{"formula": "Sr-åkermanite (MgO7Si2Sr2)", "xc": "r2SCANh", "unit cell dimension a [angstrom]": 7.996, "lattice constant c [angstrom]": 5.156, "experimental value": "a = 8.01, c = 5.164 Å (powder X-ray diffraction)"}
{"formula": "L12 LuPt3", "sg": "Pm-3m", "xc": "B3LYP", "unit cell dimension a [angstrom]": 4.124, "experimental value": "a = 4.027 Å (diffraction)"}
{"formula": "tetragonal perovskite O3PbTi", "xc": "revTPSS", "unit cell dimension a [angstrom]": 3.916, "lattice constant c [angstrom]": 4.080, "experimental value": "a = 3.904, c = 4.15 Å (tetragonal perovskite, 298 K)"}
{"formula": "BaSO4", "sg": "Pnma", "xc": "r2SCANh", "unit cell dimension a [angstrom]": 8.886, "b-axis length [angstrom]": 5.450, "lattice constant c [angstrom]": 7.162, "experimental value": "a = 8.879, b = 5.454, c = 7.154 Å (diffraction, on the paper's own axes)"}
{"formula": "Ba2O18Te3V4", "sg": "C2/c, monoclinic", "xc": "HSE06+D3", "unit cell dimension a [angstrom]": 19.622, "b-axis length [angstrom]": 5.535, "lattice constant c [angstrom]": 14.665, "β [deg]": 98.97}
{"formula": "MgCu2-type HfMo2", "xc": "r2SCAN0", "unit cell dimension a [angstrom]": 7.522, "experimental value": "a = 7.555 Å (η, MgCu2 type)"}
{"formula": "Heusler AlHfPd2", "xc": "revPBE+D3", "unit cell dimension a [angstrom]": 6.330, "experimental value": "a = 6.376 Å (L2_1 Heusler, polycrystal, powder XRD)"}
{"formula": "CrB", "sg": "Cmcm", "xc": "r2SCAN+rVV10", "unit cell dimension a [angstrom]": 2.900, "b-axis length [angstrom]": 7.801, "lattice constant c [angstrom]": 2.908, "experimental value": "a = 2.96, b = 7.81, c = 2.94 Å (diffraction, on the paper's own axes)"}